Computed values

| Compound | Symmetry | System | Theory | Result | lab value |
|---|---|---|---|---|---|
| Ge6Mn3Nb3Y | P6mm, hexagonal | - | AM05 | net magnetization 0.45 μB/atom | - |
| Hf2NiSi4Ta | Pm, monoclinic | - | PBE | V/N 15.6 Å3/atom | - |
| TaNbN2 | P-3m1 | P-3m1 order with 25% unlike pairs | r2SCAN | D(E) averaged from about 0.4 eV below to about 0.4 eV above E_F 0.166 states/eV per atom | - |
| TaSi3C2Ge2 | Pm | - | PBE | V/N 14.6 Å3/atom | - |
| GdSb | I4/mmm, tetragonal | - | PBEsol | V/N 29.4 Å3/atom | GdSb (Fm-3m): volume = 30.04 Å³/atom (diffraction) |
| Li2O4PbTi | I-4m2, tetragonal | - | GLLB-SC | harmonic average of the effective mass of holes over crystal directions 0.833 m_0 | - |
| C2GePb3 | P3m1, trigonal | - | WC | D(E) averaged from about 0.4 eV below to about 0.4 eV above E_F 0.228 states/eV per atom | - |
| ordered Cd0.5Zn0.5O | P-4m2, tetragonal | +0.75% uniaxial strain along [100] | PBEsol | wavenumber of the lowest-lying optical phonon at the Brillouin zone centre (negative if imaginary) 93.99 1/cm | - |